orthorhombic Hf3ZrTiN5 (Imm2, #44) by SevenNet-l3i5 (machine-learned potential) → compression modulus 257 GPa
Hf2TiNbN4 (Cmmm) by SevenNet-0 (machine-learned potential) (remark: without LO-TO splitting) → highest optical phonon frequency at Γ 492 1/cm
HfZrSiGeTe8, freestanding sheet, uniaxially strained by +1% along a shortest lattice vector by PBE → calculated band-gap energy 0.80 eV
hexagonal Mn3CrSiO7 (P63, #173) by PBE+U → lattice parameter along the a axis 8.054 angstrom, lattice parameter c 4.974 angstrom
monoclinic Ca2Ti2MnO8 (C2/m, #12), +2% biaxial strain parallel to (001) by r2SCAN → magnetization M 0.23 μB per atom
cubic Cu3PdN (Pm-3m, #221), -1.5% biaxial strain parallel to (110) by PBEsol → N(E) within ~0.2 eV of E_F 0.108 states/eV per atom, strain energy 4.454 meV atom⁻¹, average in-plane stress (σ_xx + σ_yy)/2 (tensile > 0) -4.378 GPa
monoclinic ZrPtP2F2 (Pm, #6) by SevenNet-l3i5+D3(BJ) (machine-learned potential) (remark: doubtful: it relaxed to a cell whose proportions differ from the given one's by over 8%) → lowest zone-center optical phonon frequency (negative if imaginary) 83.00 1/cm
In3Al2GaS6, freestanding sheet by HSE06@PBE (remark: doubtful) → EA 4.30 eV
trigonal GeSc2Sb2Te7 (P3m1, #156) by LDA → volume 29.1 A^3/atom
trigonal Sc3YIn2Ga3N9 (P31m, #157) by HSEsol → calculated band-gap energy 2.99 eV
Ba4Bi3 (I-43d) by MACE-MPA-0 (machine-learned potential) → volume 46.0 A^3/atom [measured: volume = 41.94 Å³/atom (diffraction)]
BaNiSTe (Pmm2), at 2 GPa by PBEsol (remark: doubtful: the average over energy may be far from the value at the Fermi level itself, and can even change the other way) → N(E) within ~0.2 eV of E_F 0.577 states/eV per atom
rhombohedral ScBi2SbTe6 (R3m, #160), -1.2% biaxial strain parallel to (0001) by LDA → hole conductivity effective mass (directional harmonic mean) 0.119 m_0
tetragonal Ba2AlTaO6 (P4/mmm, #123), under biaxial strain of +2% in the (100) plane, other dimensions fixed by vdW-DF-C09 (remark: doubtful) → hole conductivity effective mass (directional harmonic mean) 1.380 m_0
trigonal SnGeC4 (P3m1, #156) by r2SCAN (remark: without LO-TO splitting) → highest optical phonon frequency at Γ 1151 1/cm
orthorhombic SnGe2SiO8 (Imm2, #44), -1.5% biaxial strain parallel to (100) by PBEsol → volume 9.5 A^3/atom